## Cs2TeSe4 (No. 12)
r²SCAN+rVV10 results
volume: 35 Å3/atom

## BaGa3Sn (No. 107)
r²SCAN results
volume: 25 Å3/atom

## LuPt2In (No. 225)
r²SCAN results
volume: 19 Å3/atom

## Na2Ca(CO3)2 (R-3)
r²SCAN results
volume: 12 Å3/atom
expt.: Na2Ca(CO3)2 (Pbca): volume = 12.20 Å³/atom (296 K, diffraction)

## bismuth orthoniobate (No. 13)
r²SCAN results
volume: 13 Å3/atom
expt.: BiNbO4 (P-1): volume = 13.55 Å³/atom (diffraction)

## ErCo3Si2 (No. 74)
r²SCAN results
volume: 13 Å3/atom

## Rb2In4O7 (P-31m)
r²SCAN+rVV10 results
volume: 15 Å3/atom

## Cd2SbI (P-4m2)
r²SCAN+rVV10 results
volume: 37 Å3/atom

## Tl4BS3Br (No. 8)
r²SCAN results
volume: 29 Å3/atom

## zirconium digermanide (No. 63)
r²SCAN+rVV10 results
volume: 18 Å3/atom
expt.: volume = 17.78 Å³/atom (diffraction)

## Ba2Ag3Ge5 (No. 115)
PBE results
volume: 24 Å3/atom

## Ga2SeS (No. 62)
r²SCAN+D4 results
volume: 23 Å3/atom

## La5Ru2Bi (No. 140)
PBEsol results
volume: 28 Å3/atom

## Li2LuAlC2 (No. 156)
r²SCAN+rVV10 results
volume: 11 Å3/atom

## Ga6S7 (P3m1)
HSE06 results
volume: 23 Å3/atom

## Ba3SiO (No. 194)
HSE06 results
volume: 30 Å3/atom

## LiCl3·2H2O (P2/m)
r²SCAN+rVV10 results
volume: 15 Å3/atom

## Rh2IrPt4Cu2 (No. 107)
PBEsol results
volume: 14 Å3/atom

## CsAuSe (P63/mmc)
r²SCAN+rVV10 results
volume: 31 Å3/atom
expt.: CsAuSe (Cmcm): volume = 35.34 Å³/atom (diffraction)

## Li6MoN4 (P42/nmc)
r²SCAN results
volume: 10 Å3/atom

## Tl4SnTe2Se (No. 108)
r²SCAN results
volume: 33 Å3/atom

## ZnMnF4 (No. 115)
r²SCAN+U results
volume: 11 Å3/atom

## CsLi2(OH)3 (No. 11)
r²SCAN results
volume: 11 Å3/atom

## SrYbRh4 (No. 216)
r²SCAN results
volume: 18 Å3/atom

## ScSiH (No. 63)
r²SCAN results
volume: 12 Å3/atom

## MoI2F6 (No. 65)
optB86b-vdW results
volume: 20 Å3/atom

## tetralithium pyrophosphate (No. 2)
r²SCAN results
volume: 11 Å3/atom
expt.: Li4P2O7 (P21/c): volume = 10.96 Å³/atom (diffraction)

## Ca2GaNbO6 (No. 146)
r²SCAN results
volume: 12 Å3/atom

## thallium lead trichloride (No. 161)
r²SCAN+rVV10 results
volume: 31 Å3/atom

## (SCl2)(I2) (No. 15)
rev-vdW-DF2 results
volume: 34 Å3/atom

## hafnium monohydride (No. 131)
r²SCAN results
volume: 12 Å3/atom

## TiRuRhIn (No. 123)
r²SCAN results
volume: 15 Å3/atom